Simulation summary

compound  symmetry  system  method  remark  result  experiment
Ni3Sn-type Sc₃In  -  -  MS2  -  formation energy from the elements -0.32 eV atom⁻¹  -
orthorhombic silicon(IV) sulfide  -  -  PBEsol  -  formation energy from the elements -0.67 eV atom⁻¹  formation enthalpy -250.6 kJ/mol (298 K)
δ-tantalum(III) nitride  -  -  PET-OMat (a learned potential that was trained on PBE), at its own relaxed structure and not DFT's  -  formation energy from the elements -0.83 eV atom⁻¹  TaN (hexagonal): formation enthalpy -1.3 eV/atom (298 K)
A15 Nb₃Ir  -  -  HSE06  -  formation energy from the elements -0.56 eV atom⁻¹  -
monoclinic CaSi₂O₅  -  -  r2SCAN+D3  -  C33 389 GPa; C44 24.5 GPa; C66 97.5 GPa  -
rutile cobaltous fluoride  -  -  r2SCAN+D3  D3 may have made this false  Co spin moment 2.59 μ_B  ordered moment 2.57 μB (rutile, powder, for Co, neutron diffraction)
fluorite-type praseodymium dihydride  -  -  rev-vdW-DF2  -  mean atomic volume 14.1 Å³ per atom  volume 13.99 Å³/atom (diffraction)
tetragonal zinc(II) fluoride  -  -  PBE  -  length of lattice vector a 4.801 Å; lattice constant c 3.174 Å  a = 4.73, c = 3.15 Å (C4 (rutile) type)
7M weberite calcium pyrotantalate  -  -  RPBE  -  length of lattice vector a 12.936 Å; lattice parameter b 7.515 Å; lattice constant c 43.350 Å; beta 95.69 degrees  -
Na  Im-3m  -  PBEsol  -  longitudinal sound speed cl 3.35 km s⁻¹; S-wave velocity VS 1.66 km s⁻¹; Debye temperature θD 154 K  longitudinal speed of sound 3310 m/s, or 3.31 km/s (bcc), transverse speed of sound 1.7 km/s (293 K), Debye temperature 158 K (low-temperature value)
NiAs-type PtSn  -  -  rev-vdW-DF2  -  length of lattice vector a 4.156 Å; lattice constant c 5.491 Å  a = 4.1, c = 5.43 Å (NiAs type, composition may deviate from nominal)
PtSe₂ (platinum(IV) selenide)  P3̄m1, #164  -  B3LYP  it relaxed far from the starting structure  theoretical Eg^dir 2.44 eV  -
RbCuZrSe₃  Cmcm, #63  -  AM05  -  mean atomic volume 25.1 Å³ per atom  -
YB₄ (yttrium tetraboride)  P4/mbm, #127  -  HSE06  -  formation energy from the elements -0.64 eV atom⁻¹  formation enthalpy -261.7 kJ/mol (UB4 type, 298 K, reaction calorimetry with Pt)
cubic mercury(II) telluride  F4̄3m, #216  -  optB86b-vdW  -  formation energy from the elements -0.07 eV atom⁻¹  formation enthalpy -0.165 eV/atom (298 K)
mixed-valence perovskite CsAuCl₃  -  on the r2SCAN+rVV10 structure  r2SCAN+rVV10 with independent particles and HSE06's gap, where absorption reaches 1 per μm  -  theoretical Eg^opt 1.03 eV  -